First-principles data

With PBEsol+DMFT at 600 K with a fixed double counting, paramagnetic, we obtain for C15 HfCo2 (space group Fd-3m, #227) a calculated paramagnetic-phase band gap from dynamical mean-field theory of 0.0 eV, a mass renormalisation factor within DMFT of 1.43, a linear specific-heat coefficient γ (DMFT, per f.u.) of 16.2 mJ/(mol K²), a largest equal-time local moment ⟨m_z²⟩^(1/2) from dynamical mean-field theory (DMFT) of 1.49 μB and a maximum persistent local moment μ_loc (one Cartesian component, paramagnetic DMFT) of 0.29 μB.
Calculations on Mn6NiPdN2 (space group P4/mmm, #123) with r2SCAN yield a r²SCAN-calculated μ_0M_s of 0.02 T.
With r2SCAN+rVV10, we obtain for Sc2TeSe2 (space group Immm) a calculated density of 4.70 g cm⁻³, an energy relative to the most stable decomposition products of 33 meV atom⁻¹ and an E_coh of 5.03 eV/atom.
Calculations on WMoO4 (space group P21, #4) with HSEsol yield a calculated E_gap of 0.00 eV.
Calculations on NdTe2 (space group P4/nmm, #129) with r2SCAN+rVV10 yield an average volume per atom of 30.6 Å^3/atom. In the lab, NdTe2 (P4/nmm) shows a volume of 29.30 Å³/atom (diffraction).
With PET-MAD corrected by r2SCAN, by classical dynamics, we obtain for CrB-type NiB (temperature: 1400) a mean αL (300–1400 K) from MD with a DFT-corrected interatomic potential of 13.9 ×10⁻⁶ K⁻¹.
Calculations on PrMnCoSi2 (space group I-4m2, #119) (double counting: fixed, bands: pbesol, kelvin: 600) with PBEsol+DMFT at 600 K with a fixed double counting (remark: 4f levels left out; 4f moments left out) yield a magnetic-ion contribution to the states at the poorer edge of the DMFT gap (0 if there is no gap or a wide band sets it) of 0.00 % and a mean persistent Mn moment (DMFT) of 2.46 μB.
With the RPA on the bulk modulus (on r2SCAN's orbitals), we obtain for La2Ni3P4 (space group P-4m2, #115) a RPA bulk modulus of 131 GPa.
Calculations on MgCoAs2O7 (space group P21/c, #14) with r2SCAN+U yield a formation energy from the elements of -1.79 eV/atom.
Calculations on a (10-12)-oriented Y2ScN3 surface (space group P-3m1, #164) with r2SCAN yield a surface energy of 1.13 J/m2.
Calculations on Ni3(PO4)(P2O7) (space group P21/c, #14) with r2SCAN+U yield a formation energy from the elements of -1.97 eV/atom.
Calculations on CaPdGe3 (space group I4mm, #107) with r2SCAN yield a calculated E_gap of 0.00 eV.
With diffusion Monte Carlo on cohesion (with LDA's fixed nodes, against r2SCAN+rVV10), we obtain for Y4MgS7 (space group Cm, #8) a DMC correction to the cohesive energy of -0.14 eV/atom.
Calculations on a (001)-oriented Ti2CrRh surface (space group P4/mmm, #123) with r2SCAN yield a surface energy of 2.37 J/m2.
With r2SCAN, we obtain for BaSc2Si3O10 (space group P21/m, #11) a calculated density of 3.93 g cm⁻³, an energy relative to the most stable decomposition products of -6 meV atom⁻¹ and an E_coh of 6.67 eV/atom.
Calculations on a (100)-oriented VO2 surface (space group C2, #5) with r2SCAN yield a work function Φ of 5.22 eV. Experimentally, VO2 (P21/c) has a work function of 4.81 eV.
With r2SCAN+rVV10, we obtain for the (110) surface of Ge3SiTe4 (space group Pm-3m) a work function Φ of 4.11 eV.
With r2SCAN, we obtain for HfGe2O6 (space group C2/c, #15) an average volume per atom of 14.0 Å^3/atom.
With r2SCAN, we obtain for FeNi7 (space group P4/mmm, #123) a magnetic moment per atom of 0.99 μ_B/atom.
With r2SCAN, we obtain for MnFeP2 (space group Pmc21) a calculated density of 6.06 g cm⁻³, an energy relative to the most stable decomposition products of 4 meV atom⁻¹, an E_coh of 4.17 eV/atom and a density of states at the Fermi energy of 0.32 per eV per atom.
With r2SCAN+rVV10, we obtain for roquesite (CuInS2) a magnetic moment per atom of 0.00 μ_B/atom.
With the RPA on formation and cohesion (on r2SCAN's orbitals), we obtain for Ca3Al2Ge2 (space group Immm, #71) an E_coh (RPA) of 3.24 eV/atom and a RPA energy of formation ΔEf of -0.547 eV/atom.
Calculations on a (100)-oriented Nb2FeB2 surface (space group P4/mbm, #127) with r2SCAN yield a surface energy of 3.32 J/m2.
Calculations on CsPOS2 (space group Immm) with r2SCAN+rVV10 yield a modulus of elasticity in shear of 6 GPa and a tensile modulus of 16 GPa.